(010) orthorhombic Ta3W2Mo surface (#65), film thickness 6.8 Å
functional: AM05
work function Φ: 4.35 eV

ZnSnO3 (Pnma)
functional: DSH
calculated band gap: 3.82 eV
experiment: ZnSnO3 (R-3): optical gap 3.7 eV (at an unstated temperature, by optical absorption)

Ba5Au2O8 (I4/mmm)
functional: HSE06
average volume per atom: 17.4 Å³ per atom

TaNi3 (R-3m), (0001) surface, 19.2 Å film
functional: SCAN+rVV10
work function Φ: 5.16 eV

rhombohedral Zn2BiSbO6 (#148), neutral zinc antisite on the antimony site, supercell size: 40 atoms
functional: r2SCAN
mean radial displacement of the defect's first coordination shell (positive outward): 0.082 Å
largest displacement of a host atom: 0.243 Å

Rb6AsBi (P-6m2)
functional: MACE-MPA-0 (machine-learned potential)
compression modulus: 10 GPa

orthorhombic MoIr2Co (#40)
functional: MACE-MPA-0 (machine-learned potential)
average volume per atom: 13.7 Å³ per atom

orthorhombic B6AlInSb6As2 (#42)
functional: r2SCAN
DOS within ~0.4 eV of EF: 0.087 states/eV per atom
mixing enthalpy with respect to Pmm2 B3AlSb3As and Pmm2 B3InSb3As: 3.323 meV per atom

Ba2CN2I2 (C2/m), (010) surface, 9.5 Å film
functional: PET-OMAD-S (machine-learned potential)
specific surface energy: 0.24 J/m^2

W3Mo2S10 (Cm), sheet, 1 layer
functional: PET-OMAD-S+D3(BJ) (machine-learned potential)
E_f: -0.90 eV per atom

W5S7Se3, substitutional nitrogen impurity at the sulfur site (site 3 of 7) in a sheet, substitution level 1/14
functional: PBEsol
remark: doubtful
work function Φ: 5.16 eV

La6PS5 (C2/m)
functional: r2SCAN
DOS within ~0.4 eV of EF: 0.476 states/eV per atom

WRhPt (I4mm), (100) surface, 5.5 Å film
functional: MS-PBEl
work function Φ: 4.52 eV

tetragonal Co4ZnGa3 (#123)
functional: r2SCAN
E_f: -0.13 eV per atom

monoclinic Cu4Sn3SiP8 (#5)
functional: WC
DOS within ~0.4 eV of EF: 0.445 states/eV per atom

monoclinic Sn2Ge9Si (#8), substitutional antimony impurity at the tin site (next to 4 Ge), substitution level 1/4
functional: SevenNet-l3i5 (machine-learned potential)
substitutional energy: 0.32 eV

tetragonal CrRh6Pd (#123)
functional: PBEsol+DMFT
largest paramagnetic-state d-shell local moment at long times: 1.297 μB
largest instantaneous d-electron local moment: 2.502 μB
effective mass enhancement: 1.507

(10-10) rhombohedral PdNi3 surface (#166), film thickness 4.4 Å
functional: EAM (force field)
specific surface energy: 1.79 J/m^2

trigonal NbS (#156), substitutional silver impurity at the niobium site, substitution level 1/18
functional: vdW-DF3-opt2
DOS within ~0.4 eV of EF: 0.578 states/eV per atom

triclinic BaAg2SiSTe3 (#1), substitutional bismuth impurity at the tellurium site (site 3 of 3), 8.33% Bi doping
functional: r²SCAN50
remark: doubtful
calculated largest energy gap near the Fermi level: 2.706 eV

monoclinic ZrCoSi (#11)
functional: SG4
DOS within ~0.4 eV of EF: 0.709 states/eV per atom

orthorhombic Hf2Nb2CN2 (#44), neutral nitrogen vacancy defect (site 1 of 2), 35-atom supercell, elemental reference states
functional: r2SCAN
energy of formation: 2.87 eV

(10-10) rhombohedral WPt5 surface (#155), film thickness 6.9 Å
functional: PBEsol
work function Φ: 5.20 eV

(100) tetragonal LaTeSe2O surface (#129), film thickness 8.2 Å
functional: r2SCAN
DOS within ~0.2 eV of EF: 0.426 states/eV per atom

tetragonal CeNi2Ge2 (#139)
functional: v2-sregTM
calculated band gap: 0.00 eV
experiment: band gap 0 eV (a metal, no gap)

hexagonal Sc2SeS (#194), substitutional chlorine impurity at the selenium site, substitution level 1/8
functional: PBEsol
DOS within ~0.4 eV of EF: 0.410 states/eV per atom

Zr5Te4 (I4/m), (001) surface, 7.6 Å film
functional: TASK
DOS within ~0.2 eV of EF: 0.739 states/eV per atom

monoclinic Ti2Mo3Si3 (#15), substitutional hafnium impurity at the titanium site, substitution level 1/8
functional: HSE06
DOS within ~0.4 eV of EF: 0.430 states/eV per atom

(110) tetragonal VW2Ge3Si3 surface (#107), film thickness 9.1 Å
functional: WC
remark: doubtful: it includes the strain energy of another functional's geometry
specific surface energy: 2.21 J/m^2

(001) monoclinic BiTeS surface (#12), film thickness 11.3 Å
functional: HSE06
E_vac − E_VBM: 4.68 eV

4Hb-TaS2 (#194), two-dimensional crystal, number of layers: 2
functional: r²SCAN+D3(BJ)
DOS within ~0.2 eV of EF: 0.593 states/eV per atom

tetragonal Ru3FeGa2 (#123), substitutional germanium impurity at the gallium site, substitution level 1/8
functional: PBEsol+DMFT
largest paramagnetic-state d-shell local moment at long times: 2.520 μB
largest instantaneous d-electron local moment: 2.773 μB